First-principles data

* Zr2CoSi2 (Immm): DFT-PBEsol V/N 15.5 A^3/atom
* CuCo5Ge3 (P63/mcm): DFT-PBEsol V/N 11.4 A^3/atom
* CaB2S4 (Cccm): MS-PBEl enthalpy of formation -0.96 eV/atom
* potassium manganese chloride (KMnCl3) (Pm-3m): G0W0+BSE (remark: doubtful: the step to a band edge, which was taken from another method's bands, may not hold here) EX (lowest bright state) 5.581 eV
* AuSn (P21/m): SevenNet-l3i5 (machine-learned potential) (remark: doubtful: it relaxed to a cell whose proportions differ from the given one's by over 8%) V/N 23.1 A^3/atom; vs lab value: AuSn (P63/mmc): volume = 22.35 Å³/atom (diffraction)
* In2AlP2Sb (P-3m1): PET-OMat-S (machine-learned potential) V/N 21.9 A^3/atom
* Cs2TiBr4I2 (Immm): DFT (LDA) calculated smallest direct gap 1.075 eV
* C10H6Te2 (P-1): rev-vdW-DF2 calculated energy gap 2.04 eV
* V6CuTeSe (P-6): DFT-r2SCAN electronic DOS in a window of about ±0.2 eV centered on the Fermi energy 0.871 states/eV per atom
* platinum(II) sulfide (PtS) (P63mc): DFT (LDA) enthalpy of formation -0.10 eV/atom; vs lab value: PtS (P42/mmc): formation enthalpy = -20.18 kcal/mol, or -0.4375 eV/atom (298 K)
* K5PdAgO2 (P4/mmm), -1% uniaxial strain along [001]: DFT-HSE06 strain averaged over the two transverse directions 0.175 %
* niobium disulfide (NbS2) (C2/m): rev-vdW-DF2 V/N 18.9 A^3/atom
* InGa2TeSe2, atomically thin sheet, uniaxially strained in-plane by +3%, normal to a shortest lattice vector, remaining dimensions unchanged: HSE06@PBE calculated energy gap 1.71 eV
* NiAs-type magnesium sulfide: G0W0+BSE n_BSE(589 nm) 2.463; vs lab value: MgS (B1, Fm-3m): refractive index = 2.271 (at 589 nm)
* Ag2CoAl3 (P4/mmm): DFT-PBEsol stiffness matrix element C13 111.3 GPa, stiffness matrix element C33 140.8 GPa, stiffness matrix element C44 67.39 GPa, maximum spin magnetic moment on a single atom 0.568 μB, isotropic Poisson ratio (VRH) 0.323, longitudinal sound velocity vl (polycrystalline) 5.365 km/s
* NbVAu8Ag2 (P4/mmm): r2SCAN-L electronic DOS in a window of about ±0.4 eV centered on the Fermi energy 0.531 states/eV per atom